At the RPBE level, the (10-10) surface of Ti₄In₂CN [#164] (slab: large) shows a H adsorption energy (RPBE) of -0.43 eV.

According to r²SCAN, Ni2SiO4 [Pnma] has a volumetric mass density of 4.95 g cm⁻³, an energy above the convex hull of competing phases of 6 meV atom⁻¹ and a cohesion energy of 5.58 eV per atom. In the lab, Ni2SiO4 (Pnma) shows a density of 4.917 g/cm³ (olivine, X-ray density).

According to r²SCAN, Cu2IrO6 [Pnnm] has a magnetic moment of 0.0 Bohr magnetons per atom.

According to HSE, wurtzite-derived Zn₃MoN₄ has a computed direct gap E_g^dir of 3.56 eV and a computed band-gap energy (incl. SOC) of 3.29 eV.

According to r²SCAN, the (121) surface of orthorhombic yttrium nickelate perovskite (remark: on (121), next to Ni and O) has an E_a(H₂* dissociation, r2SCAN) of 0.30 eV, a DFT-r2SCAN reaction barrier for H₂ dissociation starting from the free molecule and clean surface of 0.15 eV, a r2SCAN dissociative adsorption energy of H₂ (adjacent fragments) of -1.83 eV and a H₂ dissociation TS energy (r2SCAN) of 0.15 eV.

At the r²SCAN level, zinc titanium nitride (ZnTiN₂) [#156] shows a V/N of 11 Å^3/atom.

At the HSE level, BaBi₂O₄ [#12] shows a V/N of 23 Å^3/atom.

According to r²SCAN, interstitial C in Ni13Pt2 [P-1] has a binding energy for single-C insertion of -0.85 eV, a ΔV on adding one C atom of 6.8 Å3 and a C-induced change in net cell magnetic moment (one atom added) of -2.69 Bohr magnetons.

According to r²SCAN, monoclinic digallium trisulfide [#9] has an electron effective mass in the lightest direction of 0.23 m0, an electron effective mass in the heaviest direction of 0.36 m0, an interband spacing to the next-higher band at the electron band edge of 0.51 eV, a minimum energy separation to the next conduction band for states near the CBM of 0.44 eV, an abs(E_c↑ − E_c↓) of 0.00 eV and a lowest hole effective mass in any crystal direction of 0.62 m0.

At the r²SCAN level, Hf₂Ni₃Si [#166] shows a magnetic moment of 0.0 Bohr magnetons per atom.

At the r²SCAN level, a dilute Pb solute in CoNiSi4 [R-3m] shows a solution enthalpy ΔH_sol of lead of 2.77 eV, a lead solution energy E_sol at saturation of 2.77 eV and a ΔV per Pb atom of 14.1 Å3.

At the r²SCAN+rVV10 level, K₃TeF₇ [#8] shows a K_0 of 29 GPa.

At the r²SCAN level, the (331) surface of Sc2OsCd [Fm-3m] shows an E_surf of 1.5 J/m^2.

According to GGA-PBEsol, Zr₃P [#86] has a magnetic moment of 0.0 Bohr magnetons per atom.

At the HSE level, KScSe2 [R-3m] shows a computed direct gap E_g^dir of 3.11 eV and a computed band-gap energy (incl. SOC) of 2.17 eV.

According to r²SCAN+rVV10, rock salt rubidium iodide has a magnetic moment of 0.0 Bohr magnetons per atom.

According to r²SCAN, TmMn₆Ge₆ [#191] has a volumetric mass density of 8.26 g cm⁻³, an energy above the convex hull of competing phases of 13 meV atom⁻¹ and a density of states at the Fermi level of 0.24 per eV per atom.

At the r²SCAN level, DyPtIn [P-62m] shows a shear elastic modulus of 36 GPa and a modulus of elasticity of 97 GPa.

At the r²SCAN level, Sr₂ZnSi₃ [#69] shows a K_0 of 62 GPa.

At the r²SCAN level, the (121) surface of NiIr₄ [#87] shows a vacuum work function of 5.4 eV.

At the r²SCAN+rVV10 level, Y₇Sn₃C₂ [#139] shows a shear elastic modulus of 51 GPa and a modulus of elasticity of 127 GPa.

At the r²SCAN+rVV10 level, La₄Si₃ [#220] shows a volumetric mass density of 5.28 g cm⁻³, an energy above the convex hull of competing phases of -11 meV atom⁻¹, a cohesion energy of 5.25 eV per atom and a density of states at the Fermi level of 0.03 per eV per atom.

According to r²SCAN, MnRuAs [#189] has a V/N of 15 Å^3/atom. When it is measured, the volume is 14.76 Å³/atom (diffraction).

According to HSE, Rb₃AlO₃ [#12] has a computed direct gap E_g^dir of 4.29 eV and a computed band-gap energy (incl. SOC) of 4.29 eV.